{"formula": "alpha-As2Te3", "case": "+1.5% shear strain between [001] and [010]", "xc": "r²SCAN+D3(BJ)", "remark": "doubtful", "m_h* (harmonic average over directions) [m₀]": 0.152, "measured": "unstrained As2Te3 (C2/m): hole mass = 0.5 m_e"}
{"formula": "trigonal InAl5AsSb5", "sg": "P3m1", "xc": "revPBE0", "calculated band gap [eV]": 1.26}
{"formula": "tetragonal ordered Sn0.625Ge0.375O", "sg": "I4mm", "xc": "LDA", "effective mass of electrons [m₀]": 0.30}
{"formula": "Mg3YTe4", "sg": "Cmmm", "case": "+2% biaxial strain in the (001) plane", "xc": "PET-MAD-S 1.6 (machine-learned potential)", "volume [Å^3/atom]": 28.4}
{"formula": "monoclinic ordered Sc2S0.5Se2.5", "sg": "C2/m", "xc": "LDA", "density of states N(E) averaged over approximately E_F ± 0.2 eV [states/eV per atom]": 0.138}
{"formula": "Ti4GaC2S", "sg": "P-6m2", "xc": "LDA", "remark": "doubtful: it includes the strain energy of another functional's geometry", "enthalpy of formation [eV per atom]": -1.15}
{"formula": "tetragonal WFeRu6", "sg": "P4/mmm", "xc": "MACE-MPA-0 (machine-learned potential)", "remark": "not the ground state", "G_VRH [GPa]": 149.7, "E_Hill [GPa]": 382.2, "maximum zone-centre phonon frequency ω_max of the modelled cell [1/cm]": 180.8, "Poisson's ratio (Voigt–Reuss–Hill average)": 0.276, "v_L (polycrystal) [km/s]": 6.233, "v_t (polycrystal) [km/s]": 3.465}
{"formula": "hexagonal Y3AuZn2Al3", "sg": "P-62m", "case": "on the lattice of Y3NiZn2Al3", "xc": "r²SCAN", "density of states N(E) averaged over approximately E_F ± 0.2 eV [states/eV per atom]": 0.402}
{"formula": "trigonal TiIrCuAl5", "sg": "P3m1", "case": "+2% biaxial strain in the (0001) plane", "xc": "MVS", "density of states N(E) averaged over approximately E_F ± 0.2 eV [states/eV per atom]": 0.504}
{"formula": "hexagonal UCoGa", "sg": "P-62m", "case": "+2.4% biaxial strain in the (0001) plane", "xc": "GGA-PBEsol", "magnetic moment [Bohr magnetons per atom]": 0.37, "measured": "unstrained UCoGa (P-62m): saturation moment per atom = 0.2167 μB (spontaneous magnetization)"}
{"formula": "tetragonal In2SnS", "sg": "I-42d", "case": "+4.5% biaxial strain in the (001) plane", "xc": "WC", "volume [Å^3/atom]": 32.0}
{"formula": "Na5NpO6", "sg": "C2/m", "case": "+0.75% biaxial strain in the (100) plane", "xc": "r²SCAN+D3(BJ)+SOC", "calculated minimum direct band gap [eV]": 1.226}
{"formula": "orthorhombic Pb3ZnSSe3", "sg": "Amm2", "case": "at 2 GPa", "xc": "r²SCAN", "volume [Å^3/atom]": 26.6}
{"formula": "C17H10FN3O2", "sg": "P-1", "case": "at 4.5 GPa", "xc": "r²SCAN+D3(BJ)", "remark": "doubtful: the cell isn't fully relaxed; without LO-TO splitting", "highest-frequency Γ mode without LO–TO splitting [1/cm]": 3308}
{"formula": "orthorhombic AlBiS", "sg": "Cmc21", "xc": "vdW-DF", "density of states N(E) averaged over approximately E_F ± 0.2 eV [states/eV per atom]": 0.145}
{"formula": "orthorhombic IrRh2Co2Ni3", "sg": "Fmmm", "xc": "r²SCAN", "density of states N(E) averaged over approximately E_F ± 0.2 eV [states/eV per atom]": 0.897, "spin polarization ratio near the Fermi energy [%]": -29.51, "maximum site-projected spin moment [μB]": 2.060}
{"formula": "monoclinic RuPN", "sg": "Cm", "xc": "LAK", "density of states N(E) averaged over approximately E_F ± 0.4 eV [states/eV per atom]": 0.232}
{"formula": "trigonal CaPbTeO6", "sg": "P312", "case": "on the lattice of SrPbTeO6", "xc": "HSE", "calculated minimum direct band gap [eV]": 3.385}
{"formula": "orthorhombic PuIn2", "sg": "Cmmm", "case": "+2.25% biaxial strain in the (100) plane, other dimensions held", "xc": "PBEsol+SOC", "remark": "not the ground state", "magnetic moment [Bohr magnetons per atom]": 0.00}
{"formula": "rhombohedral LuOH", "sg": "R-3m", "xc": "r²SCAN", "volume [Å^3/atom]": 11.8}
{"formula": "tetragonal ordered Mg0.5Hg0.5SnAs2", "sg": "I-4", "xc": "r²SCAN", "bulk modulus K [GPa]": 54}
{"formula": "α-ZrCr2", "xc": "GGA-PBEsol", "density of states N(E) averaged over approximately E_F ± 0.2 eV [states/eV per atom]": 0.670}
{"formula": "monoclinic ordered Ag2Sn0.5Si0.5S3", "sg": "Cm", "xc": "PET-OMat-S (machine-learned potential)", "enthalpy of formation [eV per atom]": -0.30}
{"formula": "monoclinic CsHSb2MoO9", "sg": "P21/c", "xc": "PET-OMat-S (machine-learned potential)", "bulk modulus K [GPa]": 28}
{"formula": "tetragonal VTiTaO6", "sg": "P42nm", "xc": "WC", "maximum site-projected spin moment [μB]": 1.522}
{"formula": "cubic CrRh3", "sg": "Pm-3m", "case": "+2.4% uniaxial strain along [111]", "xc": "GGA-PBEsol", "volume [Å^3/atom]": 13.3}
{"formula": "monoclinic CsNaZnS2", "sg": "C2/c", "xc": "r²SCAN", "enthalpy of formation [eV per atom]": -1.24}
{"formula": "cubic CoPtPdCu", "sg": "F-43m", "xc": "RPA@PBEsol", "remark": "doubtful: it includes the strain energy of another functional's geometry", "enthalpy of formation [eV per atom]": -0.11}
{"formula": "Cr4BC", "sg": "P4/mbm", "xc": "PET-OMat-S (machine-learned potential)", "volume [Å^3/atom]": 9.1}
{"formula": "V2C", "sg": "Pnma", "xc": "optB86b-vdW", "remark": "doubtful: it includes the strain energy of another functional's geometry", "enthalpy of formation [eV per atom]": -0.55, "measured": "V2C (phase not stated): formation enthalpy = -147.4 kJ/mol, or -0.5092 eV/atom"}
{"formula": "α-cristobalite SiO2", "sg": "P41212", "xc": "LDA", "m_h* (harmonic average over directions) [m₀]": 1.931}
{"formula": "FePd2Ga", "sg": "P4/mmm", "xc": "LDA", "enthalpy of formation [eV per atom]": -0.27}